C3H10N10O2 (P-1): theory against experiment

### Volume
| source | value | notes |
|---|---|---|
| lab | 9.01 Å³/atom | 173 K, diffraction |
| r²SCAN+rVV10 | 8.47 Å³/atom | calculated |